Calculated properties

compound, symmetry, case, theory, calculated smallest direct gap [eV], experiment
BiKO6TaY, P4mm, -, HSE06@PBE, 3.326, -
GeHfO6Si, P2, -, LDA+U, 4.470, -
β-silicon nitride, -, "biaxial ε_∥ = -0.75%, (0001) plane", PBE, 4.385, unstrained Si3N4 (Fd-3m): band gap 5.05 eV
GaBN2, Pmm2, at 3 GPa, GW (G0W0@PBE), 3.772, -
ordered Mg0.25Zn0.75S0.75Te0.25, P3m1, uniaxially strained by -1.5% along [11-20], LAK, 1.022, -
RbLaO2, R-3m, -, LDA, 3.167, -
silver plumbite (Ag2PbO2), C2/c, -, HSE06@PBE, 2.703, -
Cu4P10Sn, R3m, -, HSE06, 1.572, -